Computed values

Calculations on perovskite potassium magnesium fluoride (+3% strain applied along the [110] axis) with DFT (PBEsol) yield a cell volume per atom of 12.9 Å³/atom. As measured, unstrained KMgF3 (Pm-3m) has a volume of 12.70 Å³/atom (diffraction).

With DFT (PBE), we obtain for DyTbMn<sub>8</sub>C<sub>2</sub> (space group P6/mmm, hexagonal) a cell volume per atom of 13.0 Å³/atom.

With DFT (PBE), we obtain for In<sub>2</sub>BN<sub>3</sub> (space group Cmc2<sub>1</sub>, orthorhombic) a cell volume per atom of 11.7 Å³/atom.

Calculations on a sheet of vanadium diselenide (VSe<sub>2</sub>) (with the lattice vectors of VS<sub>2</sub>) with PW91 (remark: doubtful) yield an average DOS within approximately ±0.2 eV of the Fermi level of 0.761 states/eV per atom.

With PET-OMat-S (machine-learned potential), we obtain for 4H-silicon carbide (-1.6% strain applied along the [0001] axis) a lowest zone-center optical phonon frequency (negative if imaginary) of 191.5 cm^-1.

With SevenNet-0 (machine-learned potential), we obtain for Y3Au4 (space group R-3) a cell volume per atom of 22.9 Å³/atom.

Calculations on ordered Ge<sub>0.5</sub>Si<sub>0.5</sub>O<sub>2</sub> (space group C2, monoclinic) with DFT (PBEsol) yield an electron effective mass m* of 0.64 m₀.

Calculations on ordered Cd<sub>0.5</sub>Hg<sub>0.5</sub>Se (space group P-4m2, tetragonal) ((001) biaxial strain, ε<sub>∥</sub> = +1%, ε<sub>⊥</sub> = 0) with PBE+D3(BJ) yield a calculated band gap E<sub>g</sub> of 0.00 eV.

Calculations on ordered Ge<sub>0.1</sub>Si<sub>0.9</sub> (space group R3m, rhombohedral) with PET-OMAD-S (machine-learned potential) yield a ΔE<sub>f</sub> of 0.00 eV per atom.

Calculations on orthorhombic ditungsten carbide with DFT (PBEsol) yield a lowest zone-center optical phonon frequency (negative if imaginary) of 104.7 cm^-1.

With HSE06@PBE, we obtain for Ga<sub>5</sub>AlP<sub>6</sub> (space group Pm, monoclinic) a calculated minimum direct energy gap of 2.277 eV.

With DFT (PBEsol), we obtain for Pd2GeIn (space group C222) (at 10 GPa) an average DOS within approximately ±0.2 eV of the Fermi level of 0.454 states/eV per atom and a mean Fermi speed of 6.099 10⁵ m/s.